MACE-MPA-0 (machine-learned potential) predicts that monoclinic ordered Sn0.25Si0.75O2 [No. 5] (+1.5% (001) biaxial strain) has a volume per atom of 17.3 Å³ per atom.
Experiment gives VTaO5 (Pnma) at ambient pressure a volume of 16.19 Å³/atom (diffraction). r²SCAN gives monoclinic VTaO5 [No. 10] (at 10 GPa) a volume per atom of 11.6 Å³ per atom.
In experiments on BN (P63/mmc), the volume is 9.04 Å³/atom (diffraction). rev-vdW-DF2 gives hexagonal BN a volume per atom of 9.0 Å³ per atom.
GGA-PBE predicts that trigonal B2AlP2N [No. 156] has a volume per atom of 11.9 Å³ per atom.
optB88-vdW predicts that orthorhombic Ge3Hf3N8 [No. 44] has a volume per atom of 12.4 Å³ per atom.
GGA-PBEsol predicts that YFe2Si2 [I4/mmm] has a volume per atom of 14.6 Å³ per atom.
MACE-MPA-0 (machine-learned potential) predicts that monoclinic Nb2YLaO8 [No. 5] (+1.5% (010) biaxial strain) has a volume per atom of 13.8 Å³ per atom.
GGA-PBE predicts that SnSi2O6 [C2] has a volume per atom of 14.9 Å³ per atom.
PBE+D3(BJ) predicts that hexagonal Ta3SeI7 [No. 186] has a volume per atom of 30.0 Å³ per atom.
SCAN gives Ga2BP3 [P3m1] a volume per atom of 17.2 Å³ per atom.
r²SCAN gives orthorhombic ordered Ta0.6Nb0.4N [No. 38] a volume per atom of 10.8 Å³ per atom.
GGA-PBEsol gives TaNb6N7 [R-3] a volume per atom of 10.5 Å³ per atom.
PET-OMAD-S (machine-learned potential) predicts that tetragonal Al3Zn2Ni5 [No. 123] (-1% (100) biaxial strain) has a volume per atom of 11.6 Å³ per atom.
r²SCAN gives tetragonal Pt2Co3Mn3 [No. 99] (+1% (001) biaxial strain) (remark: not the ground state) a volume per atom of 13.6 Å³ per atom.
GGA-PBEsol predicts that tetragonal AlCoRuNb [No. 99] (-2.4% (001) biaxial strain) has a volume per atom of 13.3 Å³ per atom.
PET-OMat-S (machine-learned potential) predicts that tetragonal ZnNiMn2 [No. 123] (+2% axial strain in the [100] direction) has a volume per atom of 13.1 Å³ per atom.
GGA-PBEsol predicts that orthorhombic ordered Sn0.1Ge0.9 [No. 44] (+0.75% axial strain in the [100] direction) has a volume per atom of 24.1 Å³ per atom.
MACE-MPA-0 (machine-learned potential) predicts that monoclinic Ta2NbGe2Si4 [No. 5] has a volume per atom of 15.0 Å³ per atom.
Measurements on unstrained LiOH (P4/nmm) find a volume of 9.08 Å³/atom (diffraction). PET-MAD-S 1.6+D3(BJ) (machine-learned potential) gives LiOH [P4/nmm] (-1.6% uniaxial strain along [110]) a volume per atom of 8.2 Å³ per atom.
In experiments on InCuO2 (R-3m), the volume is 13.60 Å³/atom (diffraction). r²SCAN gives delafossite InCuO2 [No. 166] a volume per atom of 13.8 Å³ per atom.
In the lab, HfO2 (P21/c) at ambient pressure shows a volume of 11.53 Å³/atom (diffraction). r²SCAN predicts that tetragonal HfO2 (at 8 GPa) has a volume per atom of 10.7 Å³ per atom.
PET-OMAD-S (machine-learned potential) predicts that orthorhombic Cd2MgSe3 [No. 71] has a volume per atom of 21.7 Å³ per atom.
When LaNi5 (P6/mmm) is measured, the volume is 14.46 Å³/atom (diffraction). SevenNet-0 (machine-learned potential) gives CaCu5-type LaNi5 [P6/mmm] a volume per atom of 14.2 Å³ per atom.
LDA predicts that trigonal Sn6C5Ge [No. 156] has a volume per atom of 17.2 Å³ per atom.